Calculated properties

We ran perturbation theory (r²SCAN) on monoclinic Na$_5$SiAs$_3$ (P2$_1$/c) and found that its electronic permittivity, as AMSET was given it is 7.2. We ran r2SCAN meta-GGA on monoclinic MgC$_2$O$_4$ (P2$_1$/c) and found that its lattice thermal conductivity along a at 300 K by the Boltzmann equation in r2SCAN is 10.97 W/(m K), its lattice thermal conductivity along b at 300 K by the Boltzmann equation in r2SCAN is 4.81 W/(m K), its lattice thermal conductivity along c at 300 K by the Boltzmann equation in r2SCAN is 6.23 W/(m K), its free path beyond which half of the heat is carried at 300 K by the Boltzmann equation in r2SCAN is 15.4 nm, its mean lattice thermal conductivity with one isotope of each element at 300 K by the Boltzmann equation in r2SCAN is 7.09 W/(m K) and its share of the heat-carrying phonons' scattering that is by four-phonon collisions at 300 K by the Boltzmann equation in r2SCAN is 13.9 %. We ran r2SCAN meta-GGA on monoclinic niobium gallium carbide Nb$_8$GaC$_4$ (C2/m) and found that its phonon-limited resistivity at 300 K along the best direction in r2SCAN is 52.85 μΩ cm. We ran r2SCAN meta-GGA on the (100) facet of orthorhombic Sr$_3$Ag$_4$Ga$_4$ intermetallic (Immm) and found that its work function is 3.59 eV. We ran r²SCAN+rVV10 on the (111) facet of tetragonal LaCu$_2$In$_2$ intermetallic (P4/nmm) and found that its work function is 3.89 eV. When orthorhombic palladium antimonide Pd$_2$Sb (Cmc2$_1$) is calculated with r2SCAN meta-GGA, the volume is 17.6 Å³ per atom. When GaAl3N4 (Pmn21) is calculated with r2SCAN meta-GGA, the shear modulus is 128 GPa and the Young's modulus is 318 GPa. We ran Boltzmann equation in r²SCAN+rVV10 on rhombohedral HgIn$_4$As$_4$Se (R3m) (remark: without scattering by electrons) and found that its ratio of the best direction's lattice thermal conductivity to the worst's at 300 K by the Boltzmann equation in r2SCAN is 3.05, its lattice thermal conductivity in its worst direction at 300 K by the Boltzmann equation in r2SCAN is 1.15 W/(m K), its mean lattice thermal conductivity at 300 K by the Boltzmann equation in r2SCAN is 2.73 W/(m K) and its mean lattice thermal conductivity in r2SCAN with dispersion forces at 300 K in grains of 20 nm is 1.34 W/(m K). When trigonal cesium potassium silver telluride CsKAg$_2$Te$_2$ (P-3m1) is calculated with full matrix elements in PBEsol, on HSE06's bands, the hole mobility from full matrix elements is 240 cm²/(V s). We ran optB86b-vdW on CdI2-type GeI2 (P-3m1) and found that its volume is 35.5 Å³ per atom. When GeI2 (P-6m2) is measured, the volume is 32.94 Å³/atom (diffraction). We ran r²SCAN+rVV10 on the (0001) surface of CaZn2P2 (P-3m1) and found that its surface energy is 0.73 J/m². We ran r²SCAN+U on MgFeGe2O6 (C2/c) and found that its bulk modulus is 132 GPa. We ran r²SCANh, of the electrons alone, at long wavelengths on orthopyroxene ZnSiO$_3$ and found that its birefringence is 0.033 and its refractive index is 1.721. In the lab, ZnSiO3 (amorphous) shows a refractive index of 1.65 (at 589 nm). When an orthorhombic Cu$_2$CdSiTe$_2$Se$_2$(113) slab (Fmm2) is calculated with r2SCAN meta-GGA, the surface energy is 0.37 J/m². We ran r²SCAN+DMFT at 600 K with a fixed double counting on cubic VMnCoGa intermetallic (P-43m) (remark: with mostly assumed scattering) and found that its paramagnet's electronic thermal conductivity at 600 K by DMFT is 7.4 W/(m K). We ran DFT (PBEsol) on wurtzite-derived MgGeN$_2$ and found that its least principal strain coefficient in a field along the polar axis is -4.3 pC/N, its largest coupling of a shear thickness vibration is 8.5 %, its largest transverse coefficient e31,f of a clamped film is 1.15 C/m² and its largest harvesting figure e31,f²/ε is 13.9 GPa. When tetragonal strontium neodymium gallium oxide SrNdGaO$_4$ (I4mm) is calculated with an optimally tuned hybrid (remark: 4f levels left out), the calculated band gap is 5.69 eV. We ran r2SCAN meta-GGA on the (100) surface of LiTiPd6 (P4/mmm) and found that its work function is 3.91 eV. We ran r²SCAN+DMFT at 600 K with a fixed double counting on orthorhombic LiCo$_3$Ga$_4$ intermetallic (Pmmm) and found that its resistivity's change with a tenth of the assumed scattering rate is 79 %. We ran r2SCAN meta-GGA on the (11-20) surface of BaSn3O4 (R3m) and found that its ionization energy is 5.36 eV. When an orthorhombic hafnium technetium boride HfTcB$_2$(100) slab (Pnma) is calculated with r2SCAN meta-GGA, the work function is 3.30 eV. When alpha-La$_2$W$_2$O$_9$ is calculated with r²SCANh, the volume is 13.4 Å³ per atom. Measurements on it find a volume of 13.37 Å³/atom (293 K, diffraction). When tetragonal WSi$_2$ (I4/mmm) is calculated with revTPSS, the volume is 13.3 Å³ per atom. When it is measured, the volume is 13.48 Å³/atom (diffraction). When tetragonal CaIn$_2$Bi intermetallic (P4mm) is calculated with r²SCAN+rVV10, the density is 7.06 g/cm³, the cohesive energy is 2.98 eV/atom and the states at Fermi level is 0.324 per eV per atom.